Calculated properties

CdCoO2 [R-3m, no. 166] was studied in LDA+U, where its highest spin magnetic moment among all atomic sites equals 2.716 μB.

Within r²SCAN, Na2CrGeO5 [P21212] is found to have a highest spin magnetic moment among all atomic sites of 2.010 μB.

CsCrP2Te7 [C2, no. 5] (under uniaxial strain of +2% in the [100] direction, other dimensions fixed) was studied in GGA-PBE, where its highest spin magnetic moment among all atomic sites equals 2.860 μB, its energy relative to the unstrained structure equals 1.600 meV per atom and its σ (uniaxial, tension positive) equals 0.662 GPa.

Within HSEsol, Zn2NiO3 [P-3m1, no. 164] (lattice parameters set to Mn2NiO3 values) is found to have a highest spin magnetic moment among all atomic sites of 1.710 μB.

Within PBE+U, K2VF5 [C2/m, no. 12] is found to have a highest spin magnetic moment among all atomic sites of 1.890 μB.

Within r²SCAN, M'-type gadolinium tantalate is found to have a highest spin magnetic moment among all atomic sites of 6.871 μB.

Cs2VPbCl6 [Fm-3m, no. 225] (lattice parameters set to Cs2VPbBr6 values) was studied in HSE, where its highest spin magnetic moment among all atomic sites equals 2.682 μB.

Within GGA-PBE, Cr2CoP3 [Pm, no. 6] is found to have a highest spin magnetic moment among all atomic sites of 1.360 μB.

As measured, CoRh2O4 (Fd-3m) has an ordered moment of 3.11 μB (cubic spinel, for Co, 4 K, neutron powder diffraction). Within GGA-PBEsol, spinel cobalt rhodite is found to have a highest spin magnetic moment among all atomic sites of 2.285 μB.

Within PBE+U, Ag2CoCrO4 [C2/m, no. 12] is found to have a highest spin magnetic moment among all atomic sites of 2.940 μB.

Experiment gives unstrained NiF2 (rutile, P42/mnm) an ordered moment of 2 μB (for Ni). Within mBJ, rutile nickel(II) fluoride [P42/mnm, no. 136] (+1.6% axial strain in the [110] direction) is found to have a highest spin magnetic moment among all atomic sites of 1.860 μB.

WFeCu2Sb2 [P4mm, no. 99] was studied in GGA-PBE, where its highest spin magnetic moment among all atomic sites equals 1.776 μB.